DFT results

formula & space group & system & method & remark & atomic volume [Å^3/atom] & experiment \\
\hline
MoTe$_{0.233}$Se$_{1.767}$ & P6$_{3}$/mmc, hexagonal & random solid solution & r²SCAN+rVV10 & - & 21.4 & - \\
CrMoO$_{4}$ & Cmm2, orthorhombic & - & r²SCAN & - & 10.4 & - \\
Ru$_{0.267}$Hg$_{0.733}$S & F$\bar{4}$3m, cubic & random solid solution & r²SCAN+rVV10 & The cell didn't keep the structure that is given, since its atoms moved up to 1.1 Å from their sites, so its values are those of a distorted form & 22.5 & - \\
Sr6IrAu & C2/m & - & r²SCAN+rVV10 & - & 43.0 & - \\
Fe3C-type Pd$_{3}$Si & - & - & r²SCAN & - & 14.5 & - \\
orthorhombic lanthanum yttrium oxide & Pnma, orthorhombic & - & r²SCAN & - & 15.3 & - \\
GdNb$_{0.75}$Ta$_{0.25}$O$_{4}$ & C2/c, monoclinic & random solid solution & r²SCAN & - & 12.7 & - \\
Sr$_{0.75}$Y$_{0.25}$B$_{6}$ & Pm$\bar{3}$m, cubic & random solid solution & r²SCAN & - & 10.3 & - \\
WS1.487O0.513 & R3m & random alloy & r²SCAN+rVV10 & - & 17.1 & - \\
Ba$_{2}$N$_{2}$Zn & I4/mmm, tetragonal & - & r²SCAN & - & 22.5 & volume 22.51 Å³/atom (diffraction) \\
C$_{2}$HfNb & R$\bar{3}$m, rhombohedral & - & r²SCAN & - & 11.8 & - \\
Sr$_{1.25}$Ba$_{0.75}$SiO$_{4}$ & Pnma, orthorhombic & random solid solution & r²SCAN & - & 14.8 & - \\